How well do first-principles methods describe Ni2FeSe4 (C2/m)?

Band gap. Calculations give 0.00 eV with PBEsol+DMFT, 0.00 eV with optB86b-vdW, 0.00 eV with DFT-HSE06, 0.00 eV with r2SCAN+rVV10, 0.00 eV with WC and 0.00 eV with DFT-r2SCAN. In the lab it is 0 eV (metallic, no gap).